compound  symmetry  case  method  remark  result  measured
YLuCl6  -  free-standing 2D crystal, in-plane strain: +0.75%, biaxial  PET-OMat-S (machine-learned potential)  without LO-TO splitting  maximum zone-center phonon frequency (no LO-TO splitting) 277 cm⁻¹  -
TaSiAs  P4/nmm  -  DFT-PBEsol  without LO-TO splitting  maximum zone-center phonon frequency (no LO-TO splitting) 429 cm⁻¹  TaSiAs (P4/nmm): highest zone-centre phonon 420 cm⁻¹ (nanostructure, Raman)
Fe3RhCo2  Pmma  -0.8% uniaxial strain parallel to [001]  DFT-PBE  -  maximum first-shell bond length around cobalt 2.917 Å; strain averaged over the two transverse directions 0.326 %  -
beta-Si3N4  -  P = 5 GPa  SevenNet-l3i5 (machine-learned potential)  -  volume per atom 10 Å3/atom  Si3N4 (P63/m) at ambient pressure: volume 10.40 Å³/atom (295 K, diffraction)
In4AlSbAs4  Cm  -  SevenNet-l3i5 (machine-learned potential)  -  volume per atom 30 Å3/atom  -
K3MgFe2F9  Cmmm  -  PBE+U  -  maximum local spin moment 3.790 μB  -
InGaN2  P3m1  -  DFT-PBE  -  E_form -0.1 eV atom⁻¹  -
Tl2ZnI4  P2_1  -  TPSS  -  computed E_g 3.1 eV  -
Sc3TaO7  C2221  +2% biaxial strain in the (001) plane  DFT-PBE  -  lattice parameter a 7.451 Å; length of lattice vector b 10.30 Å; c-axis lattice parameter 7.052 Å; ρ_calc 5.248 g/cm³; nearest-neighbor distance averaged over all atoms 2.035 Å; shortest bond length from Ta to its first coordination sphere 1.913 Å  -
B1 RbCl  -  -1.5% isotropic strain within the (001) plane  DFT-PBEsol  without LO-TO splitting  maximum zone-center phonon frequency (no LO-TO splitting) 128 cm⁻¹  RbCl (Fm-3m): highest zone-centre phonon 118 cm⁻¹ (film, far-infrared transmission)
tetragonal perovskite BaTiO3  -  -0.8% uniaxial strain parallel to [001]  DFT-r2SCAN  -  computed E_g 2.3 eV  BaTiO3 (P4mm): band gap 3.3 eV (n-type)
ZrTaCo6Al4  Pmm2  -  DFT-PBE  -  magnetization M 0.2 μB per atom  -
MnCl2  C2/m  -3.6% biaxial strain in the (001) plane, other dimensions held  DFT-HSE06  -  magnetization M 0.0 μB per atom  -
In3As2Sb  P3m1  +0.75% uniaxial strain parallel to [11-20]  DFT-PBEsol  -  strain averaged over the two transverse directions -0.249 %  -
TiZr2NbSi4  Pmm2  -  DFT-PBE  -  E_form -0.5 eV atom⁻¹  -
CeHgSn  P6_3mc  -  SevenNet-l3i5 (machine-learned potential)  -  lowest Γ-point phonon frequency excluding acoustic modes (imaginary reported as negative) 43.04 cm⁻¹  -
Pb3Pt2S4Se  Cm  -  DFT-PBE  -  ρ_calc 8.793 g/cm³; nearest-neighbor distance averaged over all atoms 2.676 Å; lattice parameter a 6.394 Å; length of lattice vector b 3.697 Å; c-axis lattice parameter 19.61 Å; interaxial angle β in the conventional cell 96.51 degrees  -
Li2GeMoO6  R-3  at 6 GPa  rSCAN  -  hole effective mass (harmonic mean over directions) 1.872 m_0  -
rock-salt CuCl  -  -  DFT-PBEsol  without LO-TO splitting  maximum zone-center phonon frequency (no LO-TO splitting) 59 cm⁻¹  CuCl (F-43m): highest zone-centre phonon 166 cm⁻¹ (4.2 K, inelastic neutron scattering)
YGaN2  P4/mmm  -  SevenNet-0 (machine-learned potential)  -  elastic constant C44 93.97 GPa  -
CdZnAsI  R3m  -  PBE+D3(BJ)  -  computed E_g 0.0 eV  -
Cs2AgSbCl6 double perovskite  Fm-3m  -  DFT-PBEsol  -  volume per atom 29 Å3/atom  volume 30.32 Å³/atom (213 K, diffraction)
ZnSn3O4  P4mm  -  r2SCAN+rVV10  -  hole effective mass (harmonic mean over directions) 0.823 m_0  -
Mn3ZnSSe3  Pm  -  DFT-PBE  -  E_form -0.5 eV atom⁻¹  -